First-principles data

Task: estimate the DFT-PBEsol result for C54-TiSi₂.
Answer: B0 154 GPa
In the lab, TiSi2 (Fddd) shows a bulk modulus of 148.9 GPa (single crystal, Hill average of Nakamura's measured elastic constants).

Q: What does DFT-PBE give for Cr₂(SO₄)₃ (R-3, no. 148)?
A: The spin contribution to the Cr magnetic moment is 2.38 μ_B.

Q: What does r²SCAN+U with independent particles and r²SCAN+U's gap, at long wavelengths give for corundum-type Cr₂O₃ (structure from r2SCAN with a Hubbard U correction)?
A: The optical index n is 2.44 and the optical birefringence is 0.0409.
Experimentally, it has a refractive index of 2.5 (eskolaite, approximate value).

Q: What does revPBE+D3 give for Cs₂AgBiCl₆ double perovskite?
A: The polycrystalline shear modulus G is 9.13 GPa, the E (polycrystalline average) is 24.3 GPa, the orientation-averaged Poisson's ratio is 0.332, the C11 is 38.7 GPa, the C12 is 16.9 GPa and the C13 is 16.9 GPa.
In the lab, it shows a C11 of 42.8 GPa (single crystal, 293 K, Brillouin light scattering) and a C12 of 21.2 GPa (single crystal, 293 K, Brillouin light scattering).